LDA predicts that ZrSSe (space group P3m1, trigonal) has an elastic constant C33 of 48.88 GPa and an elastic constant C44 of 13.41 GPa.
PBEsol gives Al2LuYO6 (space group P21/c, monoclinic) an electron effective mass of 0.38 electron masses.
GFN1-xTB (tight binding) gives rutile (TiO2) (+3.6% shear strain between [110] and [001]) an electron effective mass of 1.15 electron masses. As measured, unstrained TiO2 (anatase, I41/amd) has an electron mass of 1 m_e (single crystal).
revPBE predicts that Si2GeN4 (space group P21/m, monoclinic) (remark: doubtful: it includes the strain energy of another functional's geometry) has a formation energy of -0.51 eV per atom.
PBE gives wurtzite ZnS (space group P63mc) (+2.4% biaxial strain in the (0001) plane, other dimensions held) a static dielectric constant of 10.0. Experimentally, unstrained ZnS (phase not stated) has a static permittivity of 8.3 (300 K).
HSE06@PBE predicts that alpha-GeSe (space group Pnma, orthorhombic) (-1% biaxial strain in the (100) plane) has a calculated band gap of 1.13 eV. In experiments on unstrained GeSe (Pnma), the band gap is 1.0 eV (single crystal, optical absorption).
LDA predicts that AlB2N3 (space group P63mc) has a lattice constant a of 2.724 Å, a lattice constant c of 13.54 Å, a density of 3.457 g/cm³, a mean distance to the nearest neighbour of 1.588 Å, a shortest distance from B to its first shell of neighbours of 1.511 Å and a longest distance from B to its first shell of neighbours of 1.660 Å.
LDA gives NiCo2CrB4 (space group Pm, monoclinic) (remark: doubtful: it includes the strain energy of another functional's geometry) a formation energy of -0.43 eV per atom.
PBEsol predicts that ordered Sn0.2Si0.8C (space group P3m1, trigonal) (+1.5% biaxial strain in the (0001) plane, other dimensions held) has a mean distance to the nearest neighbour of 1.911 Å, a shortest distance from Si to its first shell of neighbours of 1.852 Å and a longest distance from Si to its first shell of neighbours of 1.958 Å.
GW (G₀W₀@PBE) gives TaSbO5 (space group Pm, monoclinic) a calculated band gap of 2.61 eV.
PBEsol predicts that RuCoIrPtSi8 (space group Pmm2) (+2.4% biaxial strain in the (001) plane) has a lattice constant a of 3.947 Å, a lattice constant b of 6.074 Å, a lattice constant c of 7.396 Å, a density of 7.231 g/cm³, a mean distance to the nearest neighbour of 2.374 Å and a shortest distance from Pt to its first shell of neighbours of 2.497 Å.
MACE-MPA-0 (machine-learned potential) predicts that VF2 (space group P42/mnm, tetragonal) (-1% biaxial strain in the (001) plane) (remark: without LO-TO splitting) has a highest zone-center phonon of 433 cm⁻¹.
PBEsol predicts that NiCo3Ge4 (space group R3, rhombohedral) (+1.6% biaxial strain in the (0001) plane) has a volume of 12.3 Å³ per atom.
PET-OMAD-S (machine-learned potential) predicts that Nb2SrPbO6 (space group P4/mmm, tetragonal) (+2.4% biaxial strain in the (001) plane) has a volume of 13.6 Å³ per atom.
SevenNet-0 (machine-learned potential) predicts that Cu3Co (space group Cmmm, orthorhombic) (remark: without LO-TO splitting) has a highest zone-center phonon of 239 cm⁻¹.
PBE gives AgLiGeO3 (space group Pmm2, orthorhombic) (+0.5% uniaxial strain along [001]) a volume of 14.1 Å³ per atom.